Computed values

crystal; symmetry; system; theory; remark; result; experiment
1T-TiSe2; -; uniaxial strain ε = -1.5% along [1-100]; r²SCAN+D3(BJ); -; "density of states N(E) averaged over approximately EF ± 0.2 eV 0.228 states/eV per atom; ⟨vF⟩ 3.488 10⁵ m/s; total energy per atom referenced to zero strain 1.981 meV atom⁻¹; axial stress under uniaxial loading (tensile positive) -1.748 GPa"; -
BaMn2Sn2 intermetallic; I4/mmm, No. 139; -; vdW-DF-cx; -; "density of states N(E) averaged over approximately EF ± 0.2 eV 0.409 states/eV per atom; maximum spin magnetic moment on a single atom 3.496 μ_B"; -
ZrIrAl intermetallic; P-62m, No. 189; -; LDA; -; density of states N(E) averaged over approximately EF ± 0.2 eV 0.588 states/eV per atom; -
BaAgZn2 intermetallic; R-3m, No. 166; -; HISS; -; "density of states N(E) averaged over approximately EF ± 0.2 eV 0.471 states/eV per atom; ⟨vF⟩ 6.954 10⁵ m/s"; -
TaCu2 intermetallic; Fd-3m, No. 227; biaxial ε∥ = +1.6%, (110) plane; r²SCAN; -; "density of states N(E) averaged over approximately EF ± 0.2 eV 1.755 states/eV per atom; total energy per atom referenced to zero strain 4.868 meV atom⁻¹; average in-plane normal stress (+ tensile, − compressive) 3.701 GPa"; -
CsCl-type ScSb; -; -; r²SCAN; -; "density of states N(E) averaged over approximately EF ± 0.2 eV 1.001 states/eV per atom; ⟨vF⟩ 3.193 10⁵ m/s"; -
ordered Mg0.5Zn1.5La; P4/mmm, No. 123; -; r²SCAN+SOC; -; density of states N(E) averaged over approximately EF ± 0.2 eV 0.767 states/eV per atom; -
ordered ScCo2Mg0.5Zn0.5; Amm2, No. 38; -; HSE06; -; density of states N(E) averaged over approximately EF ± 0.2 eV 0.398 states/eV per atom; -
Ti4MoGeSi2; Imm2, No. 44; biaxial ε∥ = -2.4%, (001) plane; OFR2; -; density of states N(E) averaged over approximately EF ± 0.2 eV 0.637 states/eV per atom; -
VFe2Al intermetallic; Fm-3m, No. 225; biaxial ε∥ = -1%, (001) plane; PBEsol; -; "density of states N(E) averaged over approximately EF ± 0.2 eV 0.107 states/eV per atom; total energy per atom referenced to zero strain 3.598 meV atom⁻¹; average in-plane normal stress (+ tensile, − compressive) -5.121 GPa"; -
TaMo2Se4Te2; P3m1, No. 156; -; vdW-DF; -; density of states N(E) averaged over approximately EF ± 0.2 eV 0.525 states/eV per atom; -
δ-Pd2Al3; -; -; revTPSS; -; density of states N(E) averaged over approximately EF ± 0.2 eV 0.238 states/eV per atom; -
Cu3AsS4; I-42m; at 4.5 GPa; LDA; -; density of states N(E) averaged over approximately EF ± 0.2 eV 0.083 states/eV per atom; -
NiPt intermetallic; Amm2, No. 38; -; PBEsol; -; "density of states N(E) averaged over approximately EF ± 0.2 eV 1.663 states/eV per atom; spin polarization near the Fermi level -63.19 %; maximum spin magnetic moment on a single atom 0.789 μ_B"; Ni0.5Pt0.5 (alloy, Fm-3m): ordered moment = 0.28 μB (for Ni, magnetic diffuse neutron scattering)
inverse perovskite Sc3InN; -; at 3 GPa; HSEsol; -; density of states N(E) averaged over approximately EF ± 0.2 eV 0.370 states/eV per atom; -
Ni2AuIn; P4/mmm; +0.75% biaxial strain in the (100) plane; r²SCAN; -; "density of states N(E) averaged over approximately EF ± 0.2 eV 0.305 states/eV per atom; ⟨vF⟩ 3.954 10⁵ m/s; total energy per atom referenced to zero strain 0.953 meV atom⁻¹; average in-plane normal stress (+ tensile, − compressive) 1.589 GPa"; -
WIr2Co intermetallic; I4/mmm, No. 139; -; PBEsol; -; "density of states N(E) averaged over approximately EF ± 0.2 eV 0.808 states/eV per atom; ⟨vF⟩ 3.764 10⁵ m/s; spin polarization near the Fermi level -11.60 %; shear modulus (VRH average) 182.3 GPa; polycrystalline Young's modulus (Hill) 463.1 GPa; maximum spin magnetic moment on a single atom 1.177 μ_B"; -
Ta2MoSiC4; P3m1, No. 156; -; HSE06; -; density of states N(E) averaged over approximately EF ± 0.2 eV 0.364 states/eV per atom; -
Co3Ni2GeSi4; Amm2; -; GAM; -; density of states N(E) averaged over approximately EF ± 0.2 eV 0.652 states/eV per atom; -
SrYMg4Pt2 intermetallic; Amm2, No. 38; uniaxial strain ε = +1% along [100]; r²SCAN; -; "density of states N(E) averaged over approximately EF ± 0.2 eV 0.544 states/eV per atom; total energy per atom referenced to zero strain 0.454 meV atom⁻¹; axial stress under uniaxial loading (tensile positive) 0.607 GPa"; -
AlB2-type NbB2; -; strained +2.25% in shear between [1-100] and [11-20]; HSE06; -; "density of states N(E) averaged over approximately EF ± 0.2 eV 0.277 states/eV per atom; ⟨vF⟩ 10.22 10⁵ m/s"; -
nickel iridium silicide NiIr2Si2; P-3m1, No. 164; in the unit cell of RuIr2Si2; r²SCAN; -; density of states N(E) averaged over approximately EF ± 0.2 eV 0.548 states/eV per atom; -
cobalt zirconium nitride CoZr4N5; I4/m, No. 87; -; LDA (VWN); not the ground state; "density of states N(E) averaged over approximately EF ± 0.2 eV 0.331 states/eV per atom; spin polarization near the Fermi level -25.12 %; maximum spin magnetic moment on a single atom 2.047 μ_B"; -
titanium gallium carbide Ti3GaC; Pm-3m, No. 221; biaxial ε∥ = +3%, (001) plane; HSEsol+SOC; -; "density of states N(E) averaged over approximately EF ± 0.2 eV 0.484 states/eV per atom; total energy per atom referenced to zero strain 30.74 meV atom⁻¹; average in-plane normal stress (+ tensile, − compressive) 11.12 GPa"; -
strontium lanthanum platinum phosphide SrLaPt2P2; P-3m1, No. 164; +2% biaxial (0001) strain at constant perpendicular cell length; r²SCAN; -; "density of states N(E) averaged over approximately EF ± 0.2 eV 0.206 states/eV per atom; average in-plane normal stress (+ tensile, − compressive) 5.625 GPa"; -
CoPd2Zn intermetallic; P4mm, No. 99; -; PBEsol; -; "density of states N(E) averaged over approximately EF ± 0.2 eV 0.800 states/eV per atom; ⟨vF⟩ 3.119 10⁵ m/s; spin polarization near the Fermi level -53.16 %; maximum spin magnetic moment on a single atom 1.589 μ_B; magneto-crystalline anisotropy energy per atom (positive values indicate an easy axis) 0.091 meV atom⁻¹; uniaxial magnetocrystalline anisotropy constant Ku (positive for easy axis) 1.115 MJ/m³"; -
La4O3; I4/mmm; -; HSEsol; -; density of states N(E) averaged over approximately EF ± 0.2 eV 0.462 states/eV per atom; -
Sn2TiTe6; C2/m; -; r²SCAN+D3(BJ); -; density of states N(E) averaged over approximately EF ± 0.2 eV 0.567 states/eV per atom; -
Ba2NiCu3Si2; P3m1; -; SG4; -; density of states N(E) averaged over approximately EF ± 0.2 eV 0.418 states/eV per atom; -
B19 MoRh; Pmma; +2.4% uniaxial strain along [100], other dimensions held; r²SCAN; -; "density of states N(E) averaged over approximately EF ± 0.2 eV 0.777 states/eV per atom; ⟨vF⟩ 5.274 10⁵ m/s; total energy per atom referenced to zero strain 13.20 meV atom⁻¹; axial stress under uniaxial loading (tensile positive) 11.85 GPa"; -
lithium ytterbium silver antimonide LiYbAg2Sb2; P-3m1, No. 164; biaxial ε∥ = -3%, (0001) plane; v2-sregTM; -; density of states N(E) averaged over approximately EF ± 0.2 eV 0.088 states/eV per atom; -
ScCu2GeP; I4mm, No. 107; -; optB88-vdW; -; density of states N(E) averaged over approximately EF ± 0.2 eV 0.485 states/eV per atom; -